Crystal & Space group & Case & Functional & Remark & Result & measured \\
\hline
TiSnS4 & No. 164 & - & PBE & doubtful: it includes the strain energy of another functional's geometry & ΔEf -0.8 eV/atom & - \\
MnAuAl4 & No. 97 & uniaxial [001] strain of +1.5% & MACE-MPA-0 (machine-learned potential) & - & average volume per atom 16 A^3/atom & - \\
LaYGa2O6 & No. 123 & - & PBE & - & average volume per atom 12 A^3/atom & - \\
WHf3S8 & No. 44 & - & PBE+D3(BJ) & - & calculated bandgap 0.0 eV & - \\
rhombohedral lanthanum oxyfluoride & - & - & PBEsol & - & lowest Γ-point phonon frequency excluding acoustic modes (imaginary reported as negative) 101.9 1/cm; average electronic part of the relative permittivity 3.666; direction-averaged n(0) 1.915; birefringence Δn (ne − no) -0.080 & - \\
CrB-type calcium monosilicide & - & - & PBEsol & - & average volume per atom 23 A^3/atom & volume 24.22 Å³/atom (diffraction) \\
Pd8In3Sn & P-6m2 & at 8 GPa & r2SCAN & - & mean density of states in a window of roughly ±0.4 eV centred on EF 0.347 states/eV per atom & - \\
BaPbZrHfO6 & P4mm & at 5 GPa & PBEsol & doubtful & hole conductivity effective mass (directional harmonic mean) 1.691 m_0 & - \\
Li5Cl4Br & Immm & -1.2% biaxial strain in the (010) plane & PBEsol & - & a 3.585 Å; b-axis length 5.186 Å; length of lattice vector c 17.94 Å; ρ 2.553 g/cm3; mean NN distance 2.502 Å; shortest bond length from Br to its first coordination sphere 2.593 Å & - \\
Ca2InTaO6 & No. 123 & - & PBE & - & calculated bandgap 1.3 eV & - \\
NdLaCrGa6 & No. 216 & - & PBE & - & magnetization M 0.6 μB per atom & - \\
K2LaLuTe4 & No. 12 & - & MACE-MPA-0+D3(BJ) (machine-learned potential) & - & average volume per atom 35 A^3/atom & - \\
TaNbO5 & No. 107 & - & LDA & - & calculated bandgap 1.3 eV & - \\
Gd2O2Se & P-3m1 & -1.2% uniaxial strain along [0001] & PBE & - & calculated bandgap 1.4 eV & unstrained Gd2O2Se (P-3m1): band gap 3.6 eV (powder) \\
InGaAl2O6 & No. 6 & - & PBE+D3(BJ) & doubtful & hole conductivity effective mass (directional harmonic mean) 2.702 m_0 & - \\
PbAsSe & - & ultrathin sheet & PBE+D3(BJ) & - & ionization potential (IP) 5.7 eV & - \\
Mn3PtNi2Sb3 & No. 156 & -1% equibiaxial strain in (0001) & PBEsol & - & a 4.141 Å; length of lattice vector c 10.43 Å; ρ 9.033 g/cm3; mean NN distance 2.523 Å; shortest bond length from Mn to its first coordination sphere 2.507 Å; longest Mn bond length in the first coordination shell 2.917 Å & - \\
cubic STO & - & -4.5% equibiaxial strain in (001), other strain components zero & LAK & - & total energy per atom referenced to zero strain 82.82 meV/atom; average in-plane stress (σxx + σyy)/2 (tensile > 0) -27.27 GPa & - \\
SnZnO2 & P4mm & - & LDA & - & ΔEf -1.2 eV/atom & - \\
CdMnTe2 & Cmmm & - & PBE0 & - & calculated bandgap 0.0 eV & CdMnTe2 (alloy, F-43m): band gap 2.2 eV (293 K, optical absorption edge) \\
In3Ga3P4Sb2 & No. 8 & - & PET-MAD-S 1.6+D3(BJ) (machine-learned potential) & - & θD from elastic constants 289.6 K & - \\
Cd4SiS6 & No. 9 & +3% [010]/[001] shear strain & PBE+D4 & - & hole conductivity effective mass (directional harmonic mean) 1.470 m_0 & - \\
CsCdI2Br & No. 47 & uniaxial [010] strain of -1.2% & PET-MAD-S 1.6 (machine-learned potential) & - & average volume per atom 39 A^3/atom & - \\
InAl4P5 & R3m & -1% uniaxial strain along [0001] & PBEsol & doubtful: the differences between the cells may be largely numerical noise or rounding & me* 0.33 m_0 & - \\
TiSnPt2S8 & No. 12 & - & PBE & - & calculated bandgap 0.4 eV & - \\
Ga4SbAs2P & P-42m & - & GFN1-xTB (tight binding) & without LO-TO splitting & highest Γ-point phonon frequency 281 1/cm & - \\
2H-SnS2 & P-3m1 & +1.8% shear strain between [1-100] and [0001] & r2SCAN+rVV10 & - & calculated smallest direct gap 2.209 eV & unstrained SnS2 (P-3m1): smallest direct gap 2.88 eV (optical measurement) \\
vacancy-ordered double perovskite cesium tin(IV) chloride & No. 225 & - & PBEsol & without LO-TO splitting & highest Γ-point phonon frequency 292 1/cm & highest zone-centre phonon 308 cm⁻¹ (vacancy-ordered double perovskite, powder, Raman spectroscopy) \\
tetragonal BTO & No. 99 & uniaxial [110] strain of -1.2% & r2SCAN & - & calculated bandgap 2.2 eV & unstrained BaTiO3 (P4mm): band gap 3.4 eV (bulk) \\
In2B3N3As2 & No. 160 & at p = 3 GPa & r2SCAN+rVV10 & - & ΔV/V0 -3.326 % & - \\
PbCdSe2 & No. 187 & constrained to the PbZnSe2 lattice & PBE & - & mean density of states in a window of roughly ±0.2 eV centred on EF 0.388 states/eV per atom & - \\
Be2YN2Cl & P-6m2 & +1.6% biaxial strain in the (0001) plane & HSE06@PBE & - & calculated bandgap 2.6 eV & - \\